{"compound": "Ti2W3Ta2", "space_group": "R-3m", "method": "EAM (force field)", "cell volume per atom [Å³ per atom]": 16.9}
{"compound": "SnIrTe4", "space_group": "C2/m", "system": "P2/m order with 0% unlike pairs", "method": "r2SCAN", "cell volume per atom [Å³ per atom]": 28.7}
{"compound": "TaCs3O4", "space_group": "I-42m", "method": "MACE-MPA-0 (machine-learned potential)", "cell volume per atom [Å³ per atom]": 28.1}
{"compound": "BeZnGe2As4", "space_group": "I-42m", "method": "PET-MAD-S 1.6 (machine-learned potential)", "cell volume per atom [Å³ per atom]": 21.2}
{"compound": "GaAlLi2K4P4", "space_group": "I222", "system": "+1.5% biaxial strain in the (001) plane", "method": "HSE06", "cell volume per atom [Å³ per atom]": 23.5}
{"compound": "WZr3S4Se2Te2", "space_group": "P3m1", "method": "rev-vdW-DF2", "cell volume per atom [Å³ per atom]": 23.2}
{"compound": "Sc2Mg2S3Te2", "space_group": "P-3m1", "method": "r2SCAN+D3(BJ)", "cell volume per atom [Å³ per atom]": 25.7}
{"compound": "Ti3Ge", "space_group": "Pm-3n", "method": "r2SCAN", "cell volume per atom [Å³ per atom]": 16.0}
{"compound": "Cd2Pb8SeS5Te4", "space_group": "Cm", "method": "PBEsol", "cell volume per atom [Å³ per atom]": 27.5}
{"compound": "Al3Au2PtZr2Hf", "space_group": "Amm2", "method": "OFR2", "cell volume per atom [Å³ per atom]": 17.8}
{"compound": "monoclinic KO3Cl", "measured": "volume 17.05 Å³/atom (diffraction)", "method": "SevenNet-0 (machine-learned potential)", "cell volume per atom [Å³ per atom]": 18.5}
{"compound": "Al2Zn3O6", "space_group": "R3m", "method": "MACE-MPA-0 (machine-learned potential)", "cell volume per atom [Å³ per atom]": 10.9}